Computed values

rocksalt tantalum carbide, external pressure of 12 GPa
functional: PBEsol
electron-phonon mass enhancement parameter λ: 0.689
300 K electron mean free path: 5.550 nm
experiment: TaC (rock salt, Fm-3m) at ambient pressure: electron–phonon coupling constant = 0.65 (powder, by McMillan's formula, specific heat and Tc with McMillan formula)

Ta2CuAl (P4/mmm, tetragonal)
functional: EAM (force field)
remark: doubtful: it relaxed to a cell whose proportions differ from the given one's by over 8%; without LO-TO splitting
maximum zone-center phonon frequency (no LO-TO splitting): 249 cm-1

antiperovskite Sc3BIn
functional: PBEsol
isotropic Poisson ratio (VRH): 0.219
polycrystalline longitudinal sound velocity: 6.048 km/s
aggregate shear-wave velocity VS: 3.628 km/s
Debye temperature ΘD from the average sound velocity: 440.6 K

rocksalt sodium bromide, ε_[001] = -1%, uniaxial
functional: GW (G₀W₀@LDA)
theoretical band gap: 6.6 eV
experiment: unstrained NaBr (NaCl structure, Fm-3m): band gap = 7.5 eV